1. RbCdBr3 (Pm-3m): DFT (PBEsol) formation energy -1.32 eV/atom; vs expt.: RbCdBr3 (Pnma): formation enthalpy = -727 kJ/mol (by solution calorimetry)
2. V2WMoS8 (Pmm2), -1.6% biaxial strain in the (010) plane: PBE+D3(BJ) longest distance from V to its first shell of neighbours 2.351 Å
3. NbSSe, 2D sheet: PW91 (remark: doubtful) work function 5.92 eV
4. Nb2Mo2S5Se3 (P3m1), +2.4% biaxial strain in the (0001) plane: DFT-LDA (remark: doubtful) density of states within about 0.4 eV of the Fermi level 0.397 states/eV per atom
5. Ca3Ag3PBi2 (P-6): DFT (PBEsol) bulk modulus 60 GPa
6. In4Ga3AlN8 (P-4): PET-MAD-S 1.6 (machine-learned potential) bulk modulus 164 GPa
7. Hg2PBr (R3m): PET-MAD-S 1.6 (machine-learned potential) elastic constant C44 6.53 GPa, Poisson's ratio (Hill average) 0.344, longitudinal speed of sound in a polycrystal 2.587 km/s, transverse speed of sound in a polycrystal 1.260 km/s, elastic Debye temperature 136.0 K
8. Sr2TiSnO6 (P4/mmm), at 16 gigapascals: DFT (PBE) calculated band gap 3.36 eV